Simulation summary

| Compound | Symmetry | Case | Method | Remark | Result | experiment |
|---|---|---|---|---|---|---|
| BaLiBiTe3 | No. 11 | - | r2SCAN | - | density ρ 5.797 g/cc; average nearest-neighbor distance 3.029 Å; cell length a 9.483 Å; lattice constant b 4.588 Å; c lattice constant 10.03 Å; conventional-cell β 104.8 degrees | - |
| Co3PdPt2 | No. 38 | - | EAM (force field) | - | bulk modulus 219 GPa | - |
| hcp argon | No. 194 | at p = 2 GPa | rVV10 | - | computed Eg 8.65 eV | Ar (Fm-3m) at ambient pressure: band gap = 14.16 eV (limit of the j=3/2 exciton series) |
| Ti3VRu2Si4 | Amm2 | +1.5% uniaxial strain along [010] | r2SCAN | - | computed Eg 0.00 eV | - |
| C34H44 | P-1 | - | HSE06+D3 | - | first-shell C bond distance (max.) 1.502 Å | - |
| CsLiSn4Cl10 | No. 97 | - | rev-vdW-DF2 | - | harmonic average of the effective mass of holes over crystal directions 1.573 m_e | - |
| MgPd5Al2 | No. 139 | - | EAM (force field) | doubtful: it relaxed to a cell whose proportions differ from the given one's by over 8% | bulk modulus 140 GPa | - |
| Ta3Ti5 | No. 155 | - | LAK | doubtful: it includes the strain energy of another functional's geometry | formation energy 0.14 eV atom⁻¹ | - |
| Ti2IrPtCu2Al2 | No. 115 | - | LDA (VWN) | - | DOS within ~0.2 eV of EF 0.638 states/eV per atom | - |
| Y2CoNi | No. 123 | - | PBEsol | - | c12 51.67 GPa; c13 66.73 GPa; c33 162.2 GPa; c44 37.36 GPa; highest spin moment of any atom 0.661 μ_B; Poisson's ratio (Voigt–Reuss–Hill average) 0.311 | - |
| Hf2RuPt3Si4 | No. 115 | at p = 15 GPa | M06-SX | - | DOS within ~0.2 eV of EF 0.212 states/eV per atom | - |
| ε-titanium monoxide | - | (0001) plane strained biaxially by +1.5% | PBEsol | - | elastic strain energy 6.440 meV atom⁻¹; mean in-plane stress (negative in compression) 6.701 GPa | - |
| tetramanganese nitride (Mn4N) | No. 221 | (110) plane strained biaxially by +1.5% | LDA | - | elastic strain energy 7.868 meV atom⁻¹; mean in-plane stress (negative in compression) 8.393 GPa | - |
| Al2V3Mo2 | No. 166 | - | r2SCAN | - | DOS within ~0.2 eV of EF 0.670 states/eV per atom | - |
| Li6AsBi | P-6m2 | - | WC | doubtful: the gap is so narrow that the bands may be inverted | electron band mass 0.28 m_e | - |
| Sb2AsSe2 | No. 12 | - | rev-vdW-DF2 | - | formation energy -0.18 eV atom⁻¹ | - |